DFT results

When K2ThGeSeS3 (Pm) is calculated with r2SCAN, the density is 4.193 g/cm³, the mean distance to the nearest neighbour is 2.857 Å, the lattice constant a is 7.160 Å, the lattice constant b is 4.202 Å, the lattice constant c is 7.716 Å and the β of the conventional cell is 107.8 °.
Experimentally, unstrained Sr3V2O8 (R-3m) has a volume of 14.10 Å³/atom (diffraction). When strontium vanadium oxide (Sr<sub>3</sub>V<sub>2</sub>O<sub>8</sub>) (#166) (-2.4% biaxial strain in the (0001) plane) is calculated with r2SCAN, the volume is 13.6 Å³/atom.
We ran r2SCAN on omega-phase Nb (+3% uniaxial strain along [1-100], other dimensions held) and found that its density of states within about 0.2 eV of the Fermi level is 0.988 states/eV per atom, its mean Fermi velocity is 4.643 10⁵ m/s, its energy relative to the unstrained cell is 13.30 meV/atom and its uniaxial stress, positive in tension is 7.365 GPa.
We ran PBEsol on BBaO<sub>3</sub> (#1) (at 3 GPa) and found that its volume is 14.1 Å³/atom.
When Y6C2NO3 (C2/m) (at 4 GPa) is calculated with LDA, the density of states within about 0.4 eV of the Fermi level is 0.136 states/eV per atom.
When Cl<sub>4</sub>KRbRuSe<sub>2</sub> (#119) is calculated with SCAN+rVV10, the formation energy is -1.07 eV/atom.
We ran r2SCAN on C<sub>6</sub>Si<sub>5</sub>Ti (#156) (remark: without LO-TO splitting) and found that its highest zone-center phonon is 922 cm-1.
In the lab, CSi (P63mc) shows a band gap of 3.26 eV (4H, indirect). When 4H-CSi (#186) is calculated with HSE12s, the calculated band gap is 3.16 eV.
We ran r2SCAN on the Sc-Ru-Co compound Sc<sub>2</sub>RuCo (#123) and found that its resistivity times mean free path, ρλ (in the basal plane) is 11.78 10⁻¹⁶ Ω m² and its resistivity times mean free path, ρλ (along c) is 10.91 10⁻¹⁶ Ω m².
We ran LDA on Br<sub>6</sub>KNaTe (#149) and found that its shear modulus (Hill average) is 2.60 GPa, its Young's modulus (Hill average) is 7.43 GPa, its elastic constant C11 is 24.15 GPa, its elastic constant C12 is 18.92 GPa and its elastic constant C13 is 13.78 GPa.
When the Ta-Ir compound Ta<sub>3</sub>Ir<sub>5</sub> (#38) (at 3 GPa) is calculated with OFR2, the density of states within about 0.2 eV of the Fermi level is 0.550 states/eV per atom.
We ran GAM on Zr2PdAl3 (R-3m) and found that its volume is 17.4 Å³/atom.
When the Pd-Ag-Cu compound Pd<sub>3</sub>AgCu<sub>2</sub> (#164) (+3.6% shear strain between [11-20] and [0001]) is calculated with HSE06, the density of states within about 0.2 eV of the Fermi level is 0.317 states/eV per atom, the energy relative to the unstrained cell is 2.482 meV/atom and the shear stress is 1.584 GPa.
We ran HSE12s+SOC on La6Cu3Ni (Amm2) and found that its calculated band gap is 0.00 eV.
We ran PBEsol on tungsten gallium carbide (W<sub>2</sub>GaC) (#194) and found that its volume is 13.1 Å³/atom.
We ran HSE06+D3 on As<sub>2</sub>Bi<sub>4</sub>Se<sub>3</sub> (#164) (-1% uniaxial strain along [1-100]) and found that its mean transverse strain is 0.303 %.
When Zn (#225) is calculated with HSE06, the density of states within about 0.4 eV of the Fermi level is 0.280 states/eV per atom.
When Ti2WC2Si (P-6m2) is calculated with r2SCAN, the resistivity at 300 K is 46.2 μΩ cm.
When yttrium scandium gallium nitride (YScGaN<sub>3</sub>) (#156) (+0.5% uniaxial strain along [1-100]) is calculated with LDA, the energy relative to the unstrained cell is 0.149 meV/atom and the uniaxial stress, positive in tension is 1.047 GPa.
We ran HSEsol on titanium palladium silicide (TiPd<sub>5</sub>Si<sub>4</sub>) (#123) (on the lattice of TiRu5Si4) and found that its calculated band gap is 0.00 eV.
We ran SevenNet-l3i5 (machine-learned potential) on Na<sub>6</sub>OTe<sub>2</sub> (#225) and found that its shear modulus (Hill average) is 12.69 GPa, its Young's modulus (Hill average) is 31.75 GPa, its elastic constant C11 is 42.82 GPa, its elastic constant C12 is 10.47 GPa, its elastic constant C44 is 10.78 GPa and its Poisson's ratio (Hill average) is 0.251.
When platinum germanide (Pt<sub>2</sub>Ge) (#194) is calculated with optPBE-vdW, the calculated band gap is 0.00 eV.
We ran r2SCAN+D3(BJ) on Cl<sub>3</sub>GeH<sub>4</sub>N (#146) and found that its lowest optical phonon at the zone centre (negative if imaginary) is 46.45 cm⁻¹.
We ran MS-B86bl on the V-Ni compound V<sub>4</sub>Ni (#12) (+3% biaxial strain in the (001) plane, other dimensions held) and found that its density of states within about 0.2 eV of the Fermi level is 1.065 states/eV per atom.
When cubic double perovskite AlNbO<sub>6</sub>Sr<sub>2</sub> is calculated with r2SCAN+D3(BJ)-ATM, the volume is 11.7 Å³/atom.
When sodium copper carbide (NaCuC<sub>2</sub>) (#123) is calculated with HSE06, the calculated band gap is 2.02 eV.
We ran PBEsol on MoNb (Fd-3m) (on the lattice of TaNb) and found that its calculated band gap is 0.00 eV.
When ordered Si<sub>0.25</sub>Ge<sub>0.75</sub>O<sub>2</sub> (#81) (+2.4% biaxial strain in the (001) plane) is calculated with r2SCAN, the calculated band gap is 4.91 eV.
We ran PBEsol on the Mg-Pd-Ga compound MgPd<sub>2</sub>Ga (#123) and found that its formation energy is -0.71 eV/atom.
We ran SevenNet-l3i5 (machine-learned potential) on the Ru-Ni-Cu compound RuNiCu<sub>4</sub> (#123) and found that its formation energy is 0.11 eV/atom.
When the Ru-Rh-Al compound Ru<sub>3</sub>Rh<sub>2</sub>Al<sub>5</sub> (#10) is calculated with PBEsol (remark: without LO-TO splitting), the highest zone-center phonon is 364 cm-1.
We ran MACE-MPA-0 (machine-learned potential) on the Co-Pt-Ir-Al compound Co<sub>2</sub>Pt<sub>2</sub>IrAl (#99) and found that its shear modulus (Hill average) is 96.92 GPa, its Young's modulus (Hill average) is 254.5 GPa, its elastic constant C11 is 368.9 GPa, its elastic constant C12 is 125.5 GPa, its elastic constant C13 is 194.6 GPa and its elastic constant C33 is 274.3 GPa.